First-principles data

Calculations on the (0001) surface of BiGeTe3 (R-3, no. 148) with r2SCAN+rVV10 yield an ionization potential of 5.24 eV.
Calculations on the (0 1 0) surface of Na2Te2O7 (Imma, no. 74) with r2SCAN meta-GGA yield an ionization potential of 7.15 eV.
Calculations on the (110) surface of Ga2Te5 (I4/m) with r2SCAN+rVV10 yield an ionization potential of 5.17 eV.
Calculations on the (0 1 1) surface of kotoite-type Mg3(BO3)2 with r2SCAN meta-GGA yield an ionization potential of 6.63 eV.
Calculations on the (1 1 0) surface of ZB InAs with r2SCAN+rVV10 yield an ionization potential of 5.10 eV. Experimentally, it has an ionisation energy of 5.42 eV ((110) face).
Calculations on the (110) surface of LiMnFeO4 (Imma) with r2SCAN+U yield an ionization potential of 5.81 eV.
With r2SCAN meta-GGA, we obtain for the (0 1 0) surface of Cs2SiP2 (Ibam, no. 72) an ionization potential of 1.91 eV.
Calculations on the (11-20) surface of SrAlSiH (P3m1) with r2SCAN meta-GGA yield an ionization potential of 4.11 eV.
With r2SCAN meta-GGA, we obtain for the (001) surface of NaMg4As3 (P4/mmm) an ionization potential of 4.08 eV.
With r2SCAN meta-GGA, we obtain for the (2 1 0) surface of Ga(SH)S (Pna21, no. 33) an ionization potential of 6.38 eV.
Calculations on the (1 0 0) surface of B1 LiH with r2SCAN meta-GGA yield an ionization potential of 4.33 eV.
Calculations on the (100) surface of elpasolite Cs2NaYF6 (Fm-3m) with r2SCAN+rVV10 yield an ionization potential of 7.01 eV.
Calculations on the (1 0 0) surface of MgP2 (Pna21, no. 33) with r2SCAN meta-GGA yield an ionization potential of 4.63 eV.
Calculations on the (1 0 0) surface of Sc3AsTe3 (I4132, no. 214) with r2SCAN+rVV10 yield an ionization potential of 4.92 eV.
Calculations on the (1 1 0) surface of Cs2HgSnSe4 (I-42m, no. 121) with r2SCAN meta-GGA yield an ionization potential of 3.49 eV.
Calculations on the (0 1 0) surface of Li2ZnGeO4 (Pc, no. 7) with r2SCAN meta-GGA yield an ionization potential of 6.45 eV.
Calculations on the (010) surface of KBiO2 (C2/c) with r2SCAN meta-GGA yield an ionization potential of 4.02 eV.
Calculations on the (0001) surface of NaGaP (P-3m1, no. 164) with r2SCAN meta-GGA yield an ionization potential of 2.41 eV.
Calculations on the (1 0 2) surface of MgCdZn2Te4 (I-42m, no. 121) with r2SCAN meta-GGA yield an ionization potential of 5.62 eV.
Calculations on the (1 0 0) surface of Na3SbTe3 (P213, no. 198) with r2SCAN meta-GGA yield an ionization potential of 4.93 eV.
With r2SCAN meta-GGA, we obtain for the (110) surface of chalcopyrite CdGeAs2 (I-42d) an ionization potential of 5.24 eV.
With r2SCAN meta-GGA, we obtain for the (1 1 -1) surface of CsK2AlO3 (C2/m, no. 12) an ionization potential of 2.32 eV.
With r2SCAN meta-GGA, we obtain for the (1 1 1) surface of c-ZrO2 an ionization potential of 7.17 eV.
With r2SCAN+rVV10, we obtain for the (0 1 0) surface of CsDyCdSe3 (Cmcm, no. 63) (remark: 4f levels left out) an ionization potential of 3.13 eV.
With r2SCAN+rVV10, we obtain for the (1 1 1) surface of α-Li2O an ionization potential of 4.12 eV.
With r2SCAN meta-GGA, we obtain for the (0001) surface of LiAsTeO6 (P312, no. 149) an ionization potential of 7.91 eV.
Calculations on the (03-32) surface of LiMgAlH6 (P321, no. 150) with r2SCAN meta-GGA yield an ionization potential of 5.82 eV.
Calculations on the (11-20) surface of CdGaPS (R3m, no. 160) with r2SCAN meta-GGA yield an ionization potential of 5.76 eV.
With r2SCAN+U, we obtain for the (1 0 1) surface of Li5Ni2Fe5O12 (C2, no. 5) an ionization potential of 4.94 eV.
With r2SCAN meta-GGA, we obtain for the (010) surface of CaAsP2 (P-1) an ionization potential of 3.82 eV.
Calculations on the (1 1 0) surface of chalcopyrite BeSnAs2 with r2SCAN meta-GGA yield an ionization potential of 5.15 eV.
Calculations on the (1 0 -1) surface of monoclinic LiYO2 with r2SCAN meta-GGA yield an ionization potential of 5.25 eV.